hexagonal Ge5Sn (P-62m) by DFT-LDA → E_f 0.0 eV atom⁻¹
bcc Nb by WC → mean density of states in a window of roughly ±0.2 eV centred on EF 1.470 states/eV per atom, avg. Fermi velocity vF 5.768 10⁵ m/s
cubic BaSrZr2O6 (Fm-3m) by GGA-PBEsol → E_f -3.4 eV atom⁻¹
orthorhombic ordered MoSe1.5Te0.5 (Pmm2), ε_biax = -0.75% in the (010) plane by HSE06@PBE → calculated bandgap 1.1 eV; vs expt.: MoSe1.5Te0.5 (alloy, P63/mmc): optical gap 1.42 eV (1 layer, photoluminescence peak)
Mo4S3Te5 (Pm) by DFT-LDA → mean density of states in a window of roughly ±0.4 eV centred on EF 0.390 states/eV per atom
trigonal LaLuO3 (P3m1), +0.8% uniaxial deformation along [0001] by PBE+D3(BJ) → calculated bandgap 4.1 eV; vs expt.: LaLuO3 (Pnma): optical gap 5.6 eV (at an unstated temperature, on a single crystal)
Nb4AlC3 MAX phase by r²SCAN → mean density of states in a window of roughly ±0.4 eV centred on EF 0.307 states/eV per atom
Cd2SSe (P-4m2), +1.5% biaxial strain in the (110) plane by mBJ → calculated minimum vertical band gap 2.007 eV
cubic Hf3N4 (I-43d) by GGA-PBEsol → CBM effective mass 0.55 m_e
rhombohedral ScNbC2 (R-3m), (0001) in-plane biaxial strain of +1%, no out-of-plane cell relaxation by vdW-DF-C09 (remark: doubtful: it includes the strain energy of another functional's geometry) → elastic strain energy 10.61 meV atom⁻¹
trigonal Cu2InGaO4 (P-3m1), under 6 GPa pressure by HSE → calculated bandgap 2.0 eV
trigonal TaReSe3Te (P3m1) by MS2 (remark: doubtful: it includes the strain energy of another functional's geometry) → E_f -0.3 eV atom⁻¹
wurtzite GaP (P63mc), +1.6% biaxial strain in the (10-10) plane, other dimensions held by GGA-PBE → CBM effective mass 0.18 m_e; vs expt.: GaP (F-43m): electron mass 0.25 m_e (n-type, cyclotron mass, B along [100], pulsed-field cyclotron resonance)
monoclinic InGaAlN3 (Cm), ε_biax = -1.5% in the (001) plane by GGA-PBEsol → longest N–neighbour distance in the first coordination sphere 2.134 angstrom, εzz (z normal to the (001) plane) 1.284 %
trigonal HgAs2O6 (P-31m) by MACE-MPA-0 (machine-learned potential) → V/N 12 Å^3/atom; vs expt.: volume 11.28 Å³/atom (293 K, diffraction)
tetragonal CaPbTi2O6 (P4/mmm) by GGA-PBEsol → E_f -2.8 eV atom⁻¹